DFT results

compound, symmetry, theory, ΔE_f [eV/atom], experiment
Y4ScSe5, I4/mmm, DFT-r2SCAN, -1.95, -
Sr2InSbS5, Cmc21, r2SCAN+rVV10, -1.42, -
SrCaCuSe3, Cmcm, r2SCAN+rVV10, -1.54, -
TiNbAl2, I-4m2, DFT-r2SCAN, -0.37, -
Sr2Pb2Cu3CmO8, P2/m, DFT-r2SCAN, -1.87, -
NiSbTe, P21/c, DFT-r2SCAN, -0.21, -
Ba2MgIr2Ga, Ibam, DFT-r2SCAN, -0.38, -
W3Fe, Cmmm, DFT-r2SCAN, 0.11, -
Mg5Ti, Pmma, DFT-r2SCAN, 0.06, -
RbYP4O12, P21/c, DFT-r2SCAN, -2.67, -
La2NbPt3Si4, P-4m2, DFT-r2SCAN, -1.07, -
Hf2V3Fe, R-3m, DFT-r2SCAN, -0.10, -
FeF4 (iron tetrafluoride), P21/c, r2SCAN+U+rVV10, -2.08, -
Cs3K3CoF8, C2/m, r2SCAN+U, -2.78, -
Tb3CuSiSe7, P63, DFT-r2SCAN, -1.55, -
PbInO(AsO4), C2/c, DFT-r2SCAN, -1.57, -
SrGa2Sn4, Cmmm, DFT-r2SCAN, -0.14, -
Cs2UBr5F, Cm, r2SCAN+U, -2.20, -
Cs2RbAmF6, R-3m, DFT-r2SCAN, -3.34, -
LaSb2 (lanthanum diantimonide), Cmce, r2SCAN+rVV10, -1.04, "formation enthalpy = -276 kJ/mol (300 K, direct-reaction isoperibol calorimetry)"
Ba2Ga2Sn3, C2/m, DFT-r2SCAN, -0.56, -
La2Ni3AgSi4, P-4m2, DFT-r2SCAN, -0.67, -
Ba5Zn6, Cmmm, DFT-r2SCAN, -0.17, -
Ti2Ni5Pt, Pbam, DFT-r2SCAN, -0.55, -